Simulation summary

AgAlS2 in Pna21; r2SCAN; atomic volume: 21.3 Å^3/atom; vs measured: AgAlS2 (P3m1): volume 18.14 Å³/atom (diffraction)
CdHgSeTe in R3m, #160; r2SCAN; cell parameter a: 4.510 Å; unit-cell edge length c: 22.01 Å; ρ: 6.677 g/cm³; average nearest-neighbor distance: 2.707 Å; separation of the closest pair of atoms: 2.647 Å
Sc2AlSi2 in P4/mbm, #127, (100) face, 13.1 Å thick film; PBEsol; DOS within ~0.2 eV of EF: 0.471 states/eV per atom
Mg4In3Ga2 in C2/m, neutral Mg-on-In antisite (next to 4 In and 8 Mg), 36-atom cell, from the pure elements; r²SCAN+SOC (remark: doubtful: it includes the strain energy of another functional's geometry); defect formation energy: 0.21 eV
alpha-PbO2-type titanium dioxide, Fe substitutional on Ti (Fe_Ti), 1 of 8 replaced; GW (G0W0@r²SCAN); calculated maximum bandgap in the neighbourhood of the Fermi energy: 1.344 eV; calculated E_LUMO − E_HOMO: 1.344 eV; vs measured: TiO2 (Pbcn): optical gap 3.18 eV (nanostructure, roughly, taken as an indirect gap, at an unstated temperature, by EELS and diffuse reflectance, on a nanocrystalline powder)
Pb4SnS5 in I4/m, #87, (100) face, 4.6 Å thick film; r²SCAN+rVV10; calculated band gap Eg: 0.40 eV; vs measured: bulk Pb0.8Sn0.2S (alloy, Pnma): band gap 1.22 eV (295 K, diffuse reflectance)
FeIr3 in Pm-3m; AM05; DOS within ~0.4 eV of EF: 1.137 states/eV per atom; largest on-site spin moment: 0.001 μ_B
VMn2Ga in Fm-3m, (110) surface, 4.1 Å film; r2SCAN (remark: doubtful); magnetization M: 1.24 μB/atom
TiRhPdCu in Pmmm, #47, neutral Ti vacancy (V_Ti), relative to the pure elements, supercell of 32 atoms; PET-MAD-S 1.6 (machine-learned potential); defect formation energy: 2.67 eV
Ni6CuIn5 in P-6m2, #187, Cd substitutional on In (Cd_In) (site 2 of 4), 1 of 15 replaced; HSE06; energy of substitution: 0.57 eV
Zn3TeSe2 in I212121, #24; LDA; atomic volume: 21.1 Å^3/atom
MoReS4 in Cm, #8, 2D slab, layer count 1; r²SCAN+rVV10+SOC; ionization energy: 4.95 eV
TiCoAs in Pnma, #62, Zr substitutional on Ti (Zr_Ti), 1 of 8 replaced; r2SCAN; DOS within ~0.4 eV of EF: 0.505 states/eV per atom
Sn3Ge2SiN8 in Cm, #8; HSE06; calculated maximum bandgap in the neighbourhood of the Fermi energy: 1.938 eV; calculated E_LUMO − E_HOMO: 1.938 eV
La6PtSe3S2 in P-1, neutral Se vacancy (site 2 of 2), 36-atom cell, from the pure elements; SevenNet-0 (machine-learned potential); defect formation energy: 4.58 eV
CdSiSb2 in I-42d, (110) surface, 9.0 Å film; SCAN; electron affinity χ: 4.44 eV
PtPd6Ag in P4/mmm, #123, neutral Pt antisite on the Pd site (Pt_Pd) (next to 2 Ag, 8 Pd and 2 Pt), calculated in a cell of 32 atoms; r2SCAN; average displacement of first-nearest-neighbor atoms away from the defect site: -0.001 Å; largest displacement of a host atom: 0.014 Å
NaCl-type plutonium monobismuthide, (110) face, 13.4 Å thick film; PBEsol (remark: not the ground state); work function φ: 3.81 eV
LiNi2Cu9 in P-3m1, #164; r2SCAN; polycrystalline transverse sound velocity: 2.479 km/s; Debye characteristic temperature from elastic data: 370.2 K
WMo3N2 in P-4m2, #115, neutral Mo vacancy (V_Mo) (site 3 of 3), relative to the pure elements, supercell of 24 atoms; rev-vdW-DF2 (remark: doubtful: it includes the strain energy of another functional's geometry); defect formation energy: 1.24 eV
thallium(III) selenide in P-1, #2, As substitutional on Se (As_Se) (site 2 of 2), 1 of 18 replaced; PBEsol; cell parameter a: 6.271 Å; b-axis length: 6.904 Å; unit-cell edge length c: 7.302 Å; average distance from the dopant site to its 2 nearest neighbors: 2.400 Å; relative change in volume per atom: 0.640 %
SnSi3C2Ge2 in P3m1, #156; r2SCAN; atomic volume: 17.0 Å^3/atom
Ag2CdSnS2Se2 in Fmm2, #42, Zn substitutional on Ag (Zn_Ag), doped with 25% zinc; HSE06; calculated maximum bandgap in the neighbourhood of the Fermi energy: 0.757 eV; calculated E_LUMO − E_HOMO: 0.000 eV
TaIr5Al4 in P4/mmm; HISS; DOS within ~0.4 eV of EF: 0.142 states/eV per atom
YGaAl6N8 in P-42m, #111, neutral Al vacancy (V_Al) (site 1 of 3), calculated in a cell of 32 atoms; GW (G0W0@r²SCAN) (remark: doubtful: the cell, or its vacuum, may be too small for this result); calculated maximum bandgap in the neighbourhood of the Fermi energy: 1.675 eV; calculated E_LUMO − E_HOMO: 1.675 eV
TaOCl2Br in C2/m, #12, neutral O vacancy (V_O), relative to the pure elements, supercell of 30 atoms; vdW-DF2 (remark: doubtful: it includes the strain energy of another functional's geometry); defect formation energy: 6.69 eV
SrMgZn, (001) film, about 8 Å thick (on the ordered crystal's own axes), with Ca for the outermost Sr; HSE06; DOS within ~0.2 eV of EF: 0.572 states/eV per atom
Mn3Ni in I4/mmm, #139; OFR2 (remark: doubtful); DOS within ~0.2 eV of EF: 1.086 states/eV per atom; Fermi-surface average of vF: 2.799 10⁵ m/s; spin polarization near EF: 21.20 %; largest on-site spin moment: 2.086 μ_B
TaTi3Si4 in Cmc21, #36; PET-OMAD-S (machine-learned potential); atomic volume: 14.6 Å^3/atom
LiN3 in R-3m, (11-20) surface, 4.9 Å film; sX-LDA; ionization energy: 6.59 eV
ScBN2 in C2/m, #12, (001) face, 4.9 Å thick film; r2SCAN; electron affinity χ: 4.50 eV
Rb5H3Cl2 in C2/m, #12, (100) face, 6.2 Å thick film; r2SCAN; ionization energy: 3.61 eV